DFT results

* VNbO₄ (P4̄m2, tetragonal), same cell size and shape as LuNbO₄: HSE03 magnetic moment per atom 0.33 Bohr magnetons per atom
* Cd₂NiH₄ (Cmmm, orthorhombic): PBEsol volume 9.9 Å³ per atom
* GeC₃O₈ (C2, monoclinic), under biaxial strain of +1.5% in the (001) plane: LDA CBM effective mass 0.90 m_e
* carbon (C), two-dimensional structure, +4% in-plane uniaxial strain perpendicular to the shortest lattice vector: GFN1-xTB (tight binding) minimum optical phonon frequency ω_min at the Γ point (imaginary modes negative) 781.4 cm^-1
* W3MoO12 (P4): PBEsol formation energy per atom -2.14 eV/atom
* ZnHgSeTe (R3m), -1.5% biaxial strain in the (10-10) plane: PBE volume 29.7 Å³ per atom
* β-quartz germanium dioxide (P6₂22, hexagonal): PBEsol (remark: doubtful) lattice parameter c 5.897 Å, mean NN distance 1.736 Å, shortest O nearest-neighbour distance 1.736 Å, maximum first-shell O–neighbour separation r_max 1.736 Å
* rock-salt cadmium selenide: LDA B0 79 GPa; vs expt.: bulk modulus 74 GPa (6-coordinate, high-pressure phase)
* Sr₃SnTi₂O₉ (Cmmm, orthorhombic): PBEsol cell parameter a 5.584 Å, b 16.76 Å, lattice parameter c 3.962 Å, D_calc 5.564 g cm⁻³, mean NN distance 2.099 Å, shortest Ti nearest-neighbour distance 1.927 Å
* Sc₂Ge₂Te₅ (P3̄m1, trigonal), under biaxial strain of -0.8% in the (101̄0) plane: LDA volume 26.8 Å³ per atom
* ordered Sn₀.₅Ge₀.₅ (R3m, rhombohedral), under biaxial strain of +1.5% in the (0001) plane: PBEsol strain perpendicular to the (0001) plane -0.961 %
* Ti₆MgAlC₂ (P4/mmm, tetragonal): PW91 (remark: doubtful: it includes the strain energy of another functional's geometry) formation energy per atom -0.51 eV/atom
* tin monoxide (SnO), two-dimensional structure: PBEsol ionization potential (IP) 5.46 eV
* AlBNAs (P-6m2), on the lattice of AlBNP: LDA calculated band-gap energy 0.46 eV
* InBPSb (P3m1, trigonal): PBE (remark: doubtful: the gap is so narrow that the bands may be inverted) CBM effective mass 0.28 m_e
* CeC3O6H3 (R3m), -2% biaxial strain in the (0001) plane: PBEsol volume 10.0 Å³ per atom; vs expt.: unstrained CeC3O6H3 (R3m): volume 10.49 Å³/atom (296 K, diffraction)
* matlockite (PbFCl) (P4/nmm, tetragonal): PBE0@PBE calculated Eg (direct) 5.290 eV; vs expt.: optical gap 4.59 eV (single crystal, transmission edge)
* ZnGeN2 (R3m), at 2.5 GPa: PBEsol calculated band-gap energy 0.00 eV; vs expt.: ZnGeN2 (orthorhombic, Pna21) at ambient pressure: band gap 3.3 eV
* ordered CdS₀.₂₅Se₀.₅Te₀.₂₅ (P3m1, trigonal), under biaxial strain of -1% in the (0001) plane: r2SCAN cell parameter a 4.329 Å, lattice parameter c 14.39 Å, D_calc 5.456 g cm⁻³, mean NN distance 2.634 Å, shortest Te nearest-neighbour distance 2.766 Å, maximum first-shell Te–neighbour separation r_max 2.829 Å
* Ti2RuFeO6 (R3), at 1.5 GPa: PET-OMAD-S (machine-learned potential) volume 9.5 Å³ per atom
* InScAl2O6 (P21/c): r2SCAN calculated band-gap energy 2.78 eV
* cesium sodium yttrium chloride (Cs₂NaYCl₆) (Fm3̄m, cubic): PBEsol (remark: without LO-TO splitting) highest Γ-point phonon frequency 285 cm^-1; vs expt.: highest zone-centre phonon 285 cm⁻¹ (Raman spectroscopy)
* CuFe2Co2Ni7 (P-4m2), +2.25% shear strain between [110] and [001]: MACE-MPA-0 (machine-learned potential) ΔE vs. the undeformed cell 2.323 meV/atom, shear stress component 2.956 GPa
* Ga₃N₂As (Imm2, orthorhombic), under +2.25% shear between [100] and [010]: LDA electronic density of states near the Fermi level (within about 0.2 eV) 0.046 states/eV per atom, ΔE vs. the undeformed cell 1.054 meV/atom, shear stress component 1.058 GPa